DFT results

formula, space group, method, remark, result, expt.
Y₃PdAl₃Si₂(101̄0) surface, No. 189, r²SCAN, -, work function Φ 2.87 eV, -
chalcopyrite-type ZnSnP₂, -, HSEsol, -, E_form -0.25 eV/atom, formation enthalpy = -86.6 kJ/mol
LiAu4In, C2/m, r²SCAN, -, E_form -0.31 eV/atom, -
Ta₅W₂, No. 139, "r²SCAN, from the optical spectrum", -, plasma frequency of the conduction electrons 7.24 eV, -
TiTeS, No. 156, "r²SCAN+D4, for the best-conducting or the mean polarisation", above a zero of ε1 at 0.29 eV that is too damped to count, lowest plasmon energy for the most conductive or the average polarisation 5.86 eV, -
CaBi₄S₇, No. 8, r²SCAN+rVV10, -, volume per atom 25.6 A^3/atom, -
Ba, No. 229, r²SCAN, -, E_form 0.00 eV/atom, -
WMo₂, No. 69, r²SCAN, -, ρ 13.22 g/cm³; energy relative to competing phases 5 meV per atom; atomization energy per atom 6.41 eV/atom; total DOS at the Fermi energy 0.48 per eV per atom, -
orthorhombic CaMnO₃, -, r²SCAN with independent particles and HSE06's gap, -, difference in optical absorption threshold between polarizations 0.02 eV; ε_∞ (IPA) 6.69; photovoltaic efficiency limit for an absorber thickness of 30 nm 5.4 %; absorption coefficient at 589 nm 0.00 per μm, -
hexagonal Mn5Si3, P63/mcm, r²SCAN+DMFT at 600 K with a fixed double counting, -, daylight transmittance of a 10 nm film of the metal from dynamical mean-field theory 31 %; energy gap of the paramagnetic phase in the DMFT optical-response calculation 0.0 eV; ratio of DMFT to DFT optical spectral weight up to 0.5 eV 106 %; α_DMFT(λ = 5000 nm) 24.5 per μm; DMFT reflectance at 5000 nm 82 %; DMFT solar absorptance of a flat surface 47.5 %, "band gap = 0 eV (metallic, no gap)"
MgTi₂O₄, No. 160, r²SCAN, -, width of the transparency window above the lowest plasmon 2.99 eV; hyperbolic bandwidth 0.29 eV; C* value in CIELAB colour space 39; CIELAB L* 46; red–green coordinate a* 26; CIELAB yellow-blue coordinate b* 29, -
ordered Mg₀.₂₅Zn₀.₇₅O, No. 215, r²SCAN, -, volume per atom 11.8 A^3/atom, -
Ag2ZnSnS4, I-42m, HSEsol, -, optical dielectric constant 6.20; lowest optical phonon frequency ω_opt(Γ) 51 1/cm; ω_max(Γ) with LO–TO splitting 370 1/cm, -
CdSnP₂ chalcopyrite, -, HSE06, -, calculated energy band gap 1.17 eV, band gap = 1.17 eV
La₃Pd₄Zn₇, No. 71, r²SCAN, -, ρ 8.06 g/cm³; energy relative to competing phases 12 meV per atom; atomization energy per atom 3.37 eV/atom; total DOS at the Fermi energy 0.54 per eV per atom, -
Rb₃ErO₃, No. 12, r²SCAN+rVV10, -, ρ 4.87 g/cm³; energy relative to competing phases 71 meV per atom, -